Computed values

DD-r2SCANH run on spinel cadmium indium oxide, at 4 GPa finished: calculated smallest direct gap = 3.380 eV
HSE06+D3 run on C₁₈H₂₂P₂O₄ (space group P1̄, No. 2) finished: calculated smallest direct gap = 4.188 eV
PBEsol run on Sr3Al2O6 (space group I4/mmm), +2.4% biaxial strain in the (100) plane, other dimensions held finished: calculated smallest direct gap = 2.279 eV [observed: unstrained Sr3Al2O6 (Pa-3): band gap = 6.3 eV]
HSE06+D3 run on BiZnPTe (space group R-3m), +1% biaxial strain in the (0001) plane finished: calculated smallest direct gap = 0.937 eV
HSE06 run on AlYGeO₅ (space group Pbam, No. 55), +2.25% shear strain between [100] and [001] finished: calculated smallest direct gap = 5.910 eV
rev-vdW-DF2 run on C₁₆H₁₁BrO (space group P2₁/c, No. 14), at 1 GPa finished: calculated smallest direct gap = 1.916 eV
LDA run on ScTaO4 (space group P21), +4.5% shear strain between [100] and [010] finished: calculated smallest direct gap = 3.110 eV
PBEsol run on Mg2SiO4 (space group Cmc21) finished: calculated smallest direct gap = 4.705 eV [observed: Mg2SiO4 (forsterite, Pnma): band gap = 8.8 eV]
N12 run on Pb₆SSe₄Te (space group P3m1, No. 156), +1.2% biaxial strain in the (0001) plane finished: calculated smallest direct gap = 0.490 eV
HSE06+D3 run on MoW₂Se₆ (space group P6̄m2, No. 187), at 2 GPa finished: calculated smallest direct gap = 1.845 eV, hole mass (harmonic mean over directions) = 0.799 m_e
HSE06 run on CdBe4S3Te2 (space group Imm2) finished: calculated smallest direct gap = 2.083 eV
PBEsol run on ordered In₀.₆₂₅Al₀.₁₂₅Ga₀.₂₅P₀.₁₂₅As₀.₈₇₅ (space group Pm, No. 6), -4.5% biaxial strain in the (100) plane, other dimensions held finished: calculated smallest direct gap = 0.266 eV
HSE06 run on alpha-SnSe (space group Pnma), +0.75% uniaxial strain along [001] finished: calculated smallest direct gap = 1.423 eV [observed: unstrained SnSe (orthorhombic layered Pmcn, Pnma): smallest direct gap = 1.05 eV (300 K, polarised white-light reflection/transmission)]
TPSS run on Sc2O3 (space group C2/m) finished: calculated smallest direct gap = 4.206 eV [observed: Sc2O3 (Ia-3): band gap = 6.0 eV (approximate)]
GW (G0W0 from HSE06) run on YCa₃NP₂ (space group Immm, No. 71), +0.75% uniaxial strain along [001] finished: calculated smallest direct gap = 1.986 eV
PBEsol run on ZrSr₂O₂Se₂ (space group I4/mmm, No. 139) finished: calculated smallest direct gap = 1.689 eV
DD-RSH-CAM run on BiMgRaH (space group P3m1, No. 156) finished: calculated smallest direct gap = 2.081 eV
M06-SX run on Cs2Cu2Cd2Se3S (space group Cm), +0.75% uniaxial strain along [100] finished: calculated smallest direct gap = 3.453 eV
DSH run on C₆H₆N₂O₂Te (space group P1̄, No. 2), at 2 GPa finished: calculated smallest direct gap = 3.828 eV
HSE06 run on WMoO6 (space group P3m1) finished: calculated smallest direct gap = 3.069 eV
mTASK run on Mg₂Fr₄Se₃O (space group Cm, No. 8) finished: calculated smallest direct gap = 5.010 eV
HSE06 run on ordered Al₂Te₁.₅S₁.₅ (space group Cm, No. 8) finished: calculated smallest direct gap = 3.311 eV
LDA run on ZrTeSe₄ (space group C2/m, No. 12), +1.5% biaxial strain in the (100) plane finished: calculated smallest direct gap = 0.536 eV
evGW0@r2SCAN run on Al₄Sc₂InN₇ (space group R3m, No. 160), -1% biaxial strain in the (0001) plane finished: calculated smallest direct gap = 2.762 eV